Simulation summary

| Compound | Symmetry | System | Method | Remark | Result | measured |
|---|---|---|---|---|---|---|
| La3Cu3Sb4 | I-43d | (111) surface | DFT (r2SCAN) | may be polar | γ_surf 1.10 J/m² | - |
| CoNi3Si4 | P21/m | - | DFT (r2SCAN) | - | calculated electronic band gap 0.00 eV | - |
| YIr3B | Cm | no spin | DFT (r2SCAN) | - | volume per atom 15.1 Å³/atom | - |
| NbVO5 | P4/n | (001) slab | DFT (r2SCAN) | - | IE (semilocal DFT) 8.99 eV; semilocal EA 6.75 eV | - |
| FeCoB8 | Pmn21 | - | DFT (r2SCAN) | - | formation energy from the elements -0.06 eV/atom | - |
| Re3TcC2 | P-3m1 | - | DFT (r2SCAN) | - | mass density 16.44 g/cc; formation energy with respect to competing phases -3 meV atom⁻¹; energy of cohesion 7.44 eV/atom; density of states at the Fermi energy 0.24 per eV per atom | - |
| tantalum monosulfide (TaS) | P-6m2 | - | DFT-PBEsol | - | formation energy from the elements -0.85 eV/atom | - |
| Ta2ReAu | P4/nmm | (001) slab, slab: large | RPBE | - | RPBE-calculated adsorption energy E_ads for COOH -0.05 eV; RPBE-calculated adsorption energy E_ads for HCOO -0.47 eV; E_ads(COOH) − E_ads(HCOO) (RPBE) 0.42 eV | - |
| LiIn7V7O28(ClO4) | P1 | - | r2SCANh | - | volume per atom 13.3 Å³/atom | - |
| TlPb15Te16 | Im-3m | - | DFT (r2SCAN) | - | volume per atom 34.8 Å³/atom | - |
| CaTi2O5 | Pnma | - | hybrid DFT (HSE06) | - | calculated electronic band gap 5.35 eV | - |
| RbNaGe2O5 | P21/c | - | hybrid DFT (HSE06) | - | calculated electronic band gap 4.82 eV | - |
| Cs3GaCrN4 | Pnna | - | DFT (r2SCAN) | - | volume per atom 21.5 Å³/atom | - |
| La2BeB7 | Pmc21 | - | DFT (r2SCAN) | - | net magnetic moment μ 0.00 Bohr magnetons per atom | - |
| Y3SbS6 | R-3 | - | r2SCAN+rVV10 | - | net magnetic moment μ 0.00 Bohr magnetons per atom | - |
| Ruddlesden–Popper KLaTiO4 | - | - | hybrid DFT (HSE06) | - | calculated direct band gap 4.25 eV; calculated band gap with SOC 4.12 eV; mass density 4.86 g/cc; formation energy with respect to competing phases -10 meV atom⁻¹ | band gap = 4.09 eV (powder) |